| crystal | symmetry | system | functional | remark | result | experiment |
|---|---|---|---|---|---|---|
| FeGeZr2 | P21/m, No. 11 | - | AM05 | doubtful: it includes the strain energy of another functional's geometry | ΔEf -0.57 eV atom⁻¹ | - |
| CNb2Ta | P63/mmc, No. 194 | - | SCAN | doubtful: it includes the strain energy of another functional's geometry | ΔEf -0.28 eV atom⁻¹ | - |
| BBaFO3Zn | P-6, No. 174 | +3% biaxial strain in the (11-20) plane | HSE | - | calculated bandgap 5.25 eV | unstrained BBaFO3Zn (P-6): optical gap 5.56 eV (UV cut-off) |
| As4Pt4Zr3 | I-42m, No. 121 | - | GGA-PBEsol | - | C13 107.0 GPa; C33 168.2 GPa; C44 51.69 GPa; νH 0.350; longitudinal wave velocity of the polycrystalline aggregate 4.293 km/s; speed of sound (shear waves, polycrystal) 2.061 km/s | - |